Simulation summary

rev-vdW-DF2 run on SnPbO₂ (P4mm, #99), 2D slab, 4-layer slab finished: mean distance to the nearest neighbour = 2.273 Å, height between the outermost atoms = 17.50 Å, mean spacing of the layers = 5.038 Å
DFT (PBE) run on PtSnS₄, 2D slab finished: ionization energy = 6.05 eV
r2SCAN meta-GGA run on Ga4AlAs5 (R3m), (11-20) surface, 4.1 Å film finished: electron affinity = 3.62 eV
DFT (PBEsol) run on Ga₃InAl₂As₆ (Cm, #8) finished: highest zone-centre vibration of the computed cell = 358.1 cm⁻¹, energy of mixing from InGaAs2 and AlGaAs2 in the R3m structure = -2.228 meV/atom
DFT (PBEsol) run on PdPtSi₂(010) surface (P2₁/m, #11), thickness t = 7.1 Å finished: density of states within about 0.2 eV of the Fermi level = 0.361 states/eV per atom
DFT (PBEsol) run on beta-SnTe(001) surface, thickness t = 15.7 Å finished: mean distance to the nearest neighbour = 3.026 Å, distance between the film's outermost nuclei = 12.47 Å, shortest distance between two atoms = 2.978 Å
PET-OMat-S+D3(BJ) (machine-learned potential) run on PbCd5Se3S2Te (Cm) finished: formation energy = -0.49 eV per atom
DFT-LDA run on Ti₂WNbO₈ (Pm, #6), neutral O vacancy (V_O) (site 4 of 8), 24-site supercell, all Δμ = 0 relative to the elemental phases finished: formation energy = 6.03 eV
r2SCAN meta-GGA run on NbHfCN (R3m, #160) finished: lattice constant a = 3.181 Å, lattice constant c = 15.71 Å
rSCAN run on Cd₄SSe₂Te (Pm, #6), neutral native Cd interstitial (Cdᵢ), -1% biaxial epitaxial strain on (001) (ordered-phase indexing), 32-atom simulation cell, elemental phases as reference (remark: doubtful: it includes the strain energy of another functional's geometry) finished: formation energy = 2.03 eV
HSE06@PBE run on vacancy-ordered double perovskite Rb2TeCl6 (Fm-3m), (111) surface, 12.2 Å film finished: calculated band gap = 3.52 eV; vs experiment: bulk Rb2TeCl6 (Fm-3m): optical gap 2.38 eV (300 K, diffuse reflectance)
r2SCAN+D4 run on InGaAs2 (P3m1), (11-20) surface, 8.4 Å film finished: electron affinity = 3.92 eV
rev-vdW-DF2 run on lautite (CuAsS) (Pnma, #62) finished: density of states within about 0.4 eV of the Fermi level = 0.107 states/eV per atom
optB86b-vdW run on ZrSeTe (P3m1, #156), 2D slab, 1 ML finished: work function = 5.03 eV
SevenNet-l3i5 (machine-learned potential) run on AgSbTeSe (I4̄m2, #119) (remark: doubtful: the cell and its end members may not have kept one structure) finished: energy of mixing from AgSbTe2 and AgSbSe2 in the P4/mmm structure = 11.46 meV/atom
DFT-LDA run on MoTaN₂ (P6̄m2, #187), neutral Ta-on-Mo antisite defect (Ta_Mo), calculated in a cell of 36 atoms finished: density of states within about 0.4 eV of the Fermi level = 0.396 states/eV per atom